Calculations on a (110) thin film of PdAsSe (about 9 Å thick) with r2SCAN yield a theoretical band gap of 0.00 eV.
With HSE06@PBE, we obtain for a two-dimensional (2D) nanosheet of CdCl2 (R-3m) (3 layers) a theoretical band gap of 5.01 eV. As measured, bulk CdCl2 (R-3m) has a band gap of 6.4 eV (single crystal, near-normal-incidence reflectance).
Calculations on a (11-20) slab of α-CTa2 (4.6 Å film) with PBE yield a theoretical band gap of 0.00 eV. In the lab, bulk CTa2 (P-3m1) shows a band gap of 0 eV (a metal, no gap).
Calculations on the (010) surface of Te2As2S (C2/m) (7.7 Å film) with HSE06@PBE yield a theoretical band gap of 1.35 eV.
Calculations on NaTiWO4 (P3m1) with LDA yield a theoretical band gap of 0.00 eV.
Calculations on MgCd2Zn3O6 (P31m) with HSE06+D4 yield a theoretical band gap of 2.19 eV.
Calculations on a (110) slab of antifluorite Li2O (11.5 Å film) with PW91 yield a theoretical band gap of 3.41 eV. In the lab, bulk Li2O (Fm-3m) shows a band gap of 8.0 eV (single crystal).
Calculations on the (10-10) surface of CsCdBr3 (P63/mmc) (19.8 Å film) with HSE06@PBE yield a theoretical band gap of 4.10 eV. Measurements on bulk CsCdBr3 (P63/mmc) find an optical gap of 4.1 eV (experimental value quoted from earlier work).
With PBE, we obtain for rhombohedral BiAlO3 (R3c) a theoretical band gap of 2.89 eV.
With PBEsol, we obtain for GaAlSbAs (P3m1) a theoretical band gap of 0.25 eV.
Calculations on Y4CaCdSe8 (F-43m) with PBE0@PBE yield a theoretical band gap of 2.89 eV.
With PBE, we obtain for ordered In0.5Ga0.25Al0.25Sb (R3m) a theoretical band gap of 0.00 eV.
Calculations on a sheet of PAsO4 (Pnma) (2 layers) with PBEsol+D3(BJ) yield a theoretical band gap of 4.24 eV.
With rev-vdW-DF2, we obtain for a two-dimensional (2D) nanosheet of 2H-WTe2 (2 layers) a theoretical band gap of 0.99 eV. As measured, WTe2 (1T', 6-layer polytype) has a band gap of 0.06 eV (quantum spin Hall monolayer on bilayer graphene/6H-SiC, scanning tunneling spectroscopy).
Calculations on β-InGaO3 with PBE0@PBE yield a theoretical band gap of 4.14 eV. Measurements on InGaO3 (C2/m) find a band gap of 3.3 eV (β-Ga2O3 type, approximate).
With r2SCAN+D3(BJ), we obtain for ordered In0.5Ga0.5S (P-3m1) a theoretical band gap of 1.44 eV.
With LDA, we obtain for In2GaAl3Sb6 (Cm) a theoretical band gap of 0.22 eV.
Calculations on a (100) slab of HfTi2 (C2/m) (5.3 Å film) with PBE yield a theoretical band gap of 0.00 eV.
With PBEsol, we obtain for a (001) slab of PdSeS (P21/c) (11.6 Å film) a theoretical band gap of 0.00 eV. In the lab, bulk PdSeS (alloy, Pbca) shows a band gap of 0.65 eV.
With AM05, we obtain for ordered Mg0.5Zn0.5Se (P3m1) a theoretical band gap of 1.73 eV.
With PBEsol, we obtain for the (110) surface of TaTe4 (P4/mcc) (9.4 Å film) a theoretical band gap of 0.00 eV. In experiments on bulk TaTe4 (P4/mcc), the band gap is 0 eV (metallic, no gap).
Calculations on a (100) slab of InGa2As3 (Imm2) (6.1 Å film) with HSEsol yield a theoretical band gap of 0.79 eV.
With PBEsol, we obtain for ordered Ge0.75Si0.25 (R-3m) a theoretical band gap of 0.21 eV.
Calculations on a (001) slab of LiCu2F5 (Cmcm) (14.6 Å film) with r2SCAN yield a theoretical band gap of 0.79 eV.